Compound; Space group; Case; Method; Remark; Result; experiment
YGa; Cmcm, #63; -; PBEsol; without LO-TO splitting; maximum zone-center phonon frequency (no LO-TO splitting) 205 1/cm; -
1T-vanadium(IV) selenide; P-3m1, #164; +1% uniaxial strain along [0001]; HSE06+D3(BJ); -; atomic volume 19.1 Å³/atom; -
In3Ga2AsSb4; R3m, #160; -; r2SCAN+SOC; -; enthalpy of formation -0.25 eV per atom; -
Zr2N2O; I4/mmm, #139; -; v2-sregTM; -; computed band-gap energy 1.80 eV; -
MgZnSe2; Pmma, #51; -; evGW0@r2SCAN; -; computed lowest direct bandgap 3.173 eV; -
Sn2GeSi; Pmm2, #25; -; GFN1-xTB (tight binding); without LO-TO splitting; maximum zone-center phonon frequency (no LO-TO splitting) 345 1/cm; -
3R β-CuCNS; R3m; -; LAK; -; computed lowest direct bandgap 2.862 eV; CuCNS (rhombohedral beta-CuCNS, R3m): smallest direct gap = 3.84 eV (film, UV-vis absorption)
TiMo3Se2Te6; P3m1, #156; +2% uniaxial strain along [1-100]; optB88-vdW; -; DOS near E_F (about ±0.4 eV) 0.309 states/eV per atom; -
LuNbSe4; P2/c, #13; -; HSE06; -; "ρ_calc 6.630 g/cc; ⟨d_NN⟩ 2.566 Å; cell parameter a 6.498 Å; lattice parameter b 6.887 Å; c 6.739 Å; angle β between the conventional lattice vectors a and c 104.1 °"; -
Ba2SrW2O9; R-3m, #166; +2.25% shear strain between [1-100] and [0001]; PET-OMat-S (machine-learned potential); -; "energy relative to the unstrained structure 1.146 meV atom⁻¹; τ_shear 1.126 GPa"; -
Sc2S2Te; Immm, #71; -; r2SCAN0; -; computed band-gap energy 2.51 eV; -
PbHg2ZnTe4; Pmm2; -; r2SCAN; -; enthalpy of formation -0.28 eV per atom; -
Y2Si3Al3; Pmmm; -; MACE-MPA-0 (machine-learned potential); -; bulk elastic modulus 81 GPa; -
Ba4Ga4AlSi3; I-42m; -; PBEsol; -; atomic volume 26.5 Å³/atom; -
CdHg4Te5; I-4; -; Stillinger-Weber (force field); without LO-TO splitting; maximum zone-center phonon frequency (no LO-TO splitting) 186 1/cm; Hg0.8Cd0.2Te (alloy, F-43m): highest zone-centre phonon = 154.2 cm⁻¹ (film, 30 K, far-infrared reflectivity)
BeCd5S4Se2; Cm, #8; -; HSE06; -; computed lowest direct bandgap 2.090 eV; -
NbW2C2N; Amm2, #38; -; optPBE-vdW; -; atomic volume 10.8 Å³/atom; -
Fe2Co3Ge; P-3m1, #164; -3% uniaxial strain along [0001]; r2SCAN; without LO-TO splitting; maximum zone-center phonon frequency (no LO-TO splitting) 307 1/cm; -
CdSnZn2Te4; I-4, #82; -; evGW@r2SCAN; -; computed lowest direct bandgap 2.049 eV; -
VTa4HfC6; P-3m1; -; PET-OMAD-S (machine-learned potential); -; "elastic constant C44 209.3 GPa; VRH Poisson's ratio 0.253; polycrystalline longitudinal sound velocity 6.262 km/s; S-wave velocity of the polycrystalline material 3.599 km/s; θ_D from elastic constants 539.0 K"; -
Cs2HgPbCl6; Fm-3m, #225; -; PBEsol; -; "elastic constant C44 6.47 GPa; VRH Poisson's ratio 0.362; polycrystalline longitudinal sound velocity 3.020 km/s; S-wave velocity of the polycrystalline material 1.405 km/s; θ_D from elastic constants 148.2 K"; -
Au2CaGeSe2Te2; C2, #5; -; SCAN; doubtful: the cells may differ in a second way, such as a distortion that only some of them made, so their differences needn't come from the stated change; computed lowest direct bandgap 1.629 eV; -
CdMg2STe2; C222; -; SOGGA; -; atomic volume 26.1 Å³/atom; -
LaMn2Si2; I4/mmm; -; PBEsol; -; atomic volume 16.5 Å³/atom; volume = 18.03 Å³/atom (diffraction)
Sr2SnGe2; P2/m, #10; -; optB88-vdW; -; atomic volume 29.6 Å³/atom; -
Zr2VGa3; R-3m, #166; -; PBEsol+SOC; -; "DOS near E_F (about ±0.2 eV) 0.863 states/eV per atom; highest spin moment of any atom 0.405 Bohr magnetons; largest magnitude of the atomic orbital moment μ_L 0.020 Bohr magnetons"; -
TiTa2Mo3; Cmm2, #35; -; SevenNet-l3i5 (machine-learned potential); -; "polycrystalline shear modulus in the Voigt-Reuss-Hill approximation 29.09 GPa; modulus of elasticity (Hill average) 83.18 GPa; VRH Poisson's ratio 0.430; polycrystalline longitudinal sound velocity 4.513 km/s; S-wave velocity of the polycrystalline material 1.586 km/s; θ_D from elastic constants 210.0 K"; -
AlGa3Sb3As; Pm, #6; -; PBEsol; -; atomic volume 27.1 Å³/atom; -
MgPd3Au2; P-3m1, #164; -; PBEsol; without LO-TO splitting; maximum zone-center phonon frequency (no LO-TO splitting) 244 1/cm; -
Zr2WTi3; R-3m, #166; -; LDA; -; computed band-gap energy 0.00 eV; -
B4N2PAs; Pmm2; -; PET-MAD-S 1.6 (machine-learned potential); -; "polycrystalline shear modulus in the Voigt-Reuss-Hill approximation 163.1 GPa; modulus of elasticity (Hill average) 393.1 GPa; VRH Poisson's ratio 0.205; empirically estimated Vickers hardness 24.62 GPa; polycrystalline longitudinal sound velocity 10.48 km/s; S-wave velocity of the polycrystalline material 6.382 km/s"; -
D022 VNi3; I4/mmm; +1.6% uniaxial strain along [001]; r2SCAN; without LO-TO splitting; maximum zone-center phonon frequency (no LO-TO splitting) 282 1/cm; -